DFT results

KHoS2 in R-3m; PBEsol (remark: not the ground state); volume: 24.9 Å³/atom; vs measured: volume = 25.39 Å³/atom (303 K, diffraction)
orthorhombic SiSe₂ in Ibam, no. 72; rev-vdW-DF2; volume: 27.7 Å³/atom; vs measured: volume = 28.28 Å³/atom (diffraction)
AsSe₂ in C2/m, no. 12; HSE06+D3; volume: 25.1 Å³/atom
Ga₂PAs in R-3m, no. 166; PET-OMAD-S (machine-learned potential); volume: 21.6 Å³/atom
Fe3Co2Pt in P-3m1; EAM (force field); volume: 11.5 Å³/atom
V2AgGa in P21/m; HSE12s; volume: 14.7 Å³/atom
MnZrSr₂O₆ in Fm-3m, no. 225; r²SCAN (remark: not the ground state); volume: 12.4 Å³/atom
Ni₆TiSc in P4/mmm, no. 123; PBEsol; volume: 11.7 Å³/atom
Mo₆Ta in I4/mmm, no. 139; SevenNet-0 (machine-learned potential); volume: 16.3 Å³/atom
MoVSi in P-62m, no. 189; MACE-MPA-0 (machine-learned potential); volume: 14.2 Å³/atom
SnGe₄Si in I-4m2, no. 119; r²SCAN; volume: 24.2 Å³/atom
CoVAs in Pnma, no. 62; PBEsol; volume: 12.3 Å³/atom
Sn₄SO₇ in R3, no. 146; r²SCAN; volume: 12.1 Å³/atom
Zr₃CP in Cmcm, no. 63; PET-MAD-S 1.6 (machine-learned potential); volume: 16.6 Å³/atom
SnPb₄Se₃Te₂ in Cm, no. 8; SOGGA; volume: 29.4 Å³/atom
Hg₂CdTe₃ in F222, no. 22; Stillinger-Weber (force field) (remark: doubtful: it relaxed to a cell whose proportions differ from the given one's by over 8%); volume: 28.2 Å³/atom